{"compound": "ordered Cd0.25Zn0.75O", "space_group": "P-4m2", "system": "uniaxial strain ε = -0.5% along [001]", "method": "HLE17", "theoretical band-gap energy [eV]": 1.72, "experiment": "Cd0.25Zn0.75O (alloy, P63mc): band gap 2.46 eV (film, near-band-edge luminescence)"}
{"compound": "SnCu2BeS4", "space_group": "I-42m", "method": "HSE12", "theoretical band-gap energy [eV]": 1.77}